| compound | space group | system | method | volume [Å³ per atom] | expt. |
|---|---|---|---|---|---|
| AlB2-type ZrB$_{2}$ | - | uniaxial [1$\bar{1}$00] strain of -1.6% | DFT-r2SCAN | 10.2 | unstrained ZrB2 (P6/mmm): volume = 10.18 Å³/atom (diffraction) |
| CdTlNaS$_{2}$ | C2/m | - | r²SCAN+SOC | 26.1 | - |
| Mn3GaC | Pm-3m | - | PET-OMat-S (machine-learned potential) | 11.0 | volume = 11.83 Å³/atom (diffraction) |
| In3PAs2 | P63mc | - | DFT (LDA) | 26.6 | - |
| Ge$_{7}$Si | R3m | - | DFT-PBEsol | 22.4 | - |
| Zn$_{3}$CdSe$_{2}$Te$_{2}$ | Cm | biaxial ε$_{∥}$ = +3.6%, (001) plane | DFT-PBEsol | 27.4 | - |
| Zn$_{2}$Sr$_{3}$K | P4mm | - | SevenNet-0 (machine-learned potential) | 40.9 | - |
| GaPtCa$_{2}$O$_{6}$ | R$\bar{3}$ | - | r²SCAN+D3(BJ)-ATM | 11.2 | - |
| MgZn5S2Se4 | Cm | -1% uniaxial strain along [001] | DFT-PBEsol | 21.8 | - |
| GaLi$_{5}$O$_{4}$ | P2/m | - | SevenNet-l3i5 (machine-learned potential) | 8.5 | GaLi5O4 (Pbca): volume = 9.60 Å³/atom (diffraction) |
| Mg2Zn3O5 | Imm2 | - | DFT-HSE06 | 11.9 | - |
| ZnMgLi$_{2}$H$_{6}$ | R3 | P = 6 GPa | DFT-PBEsol | 7.8 | - |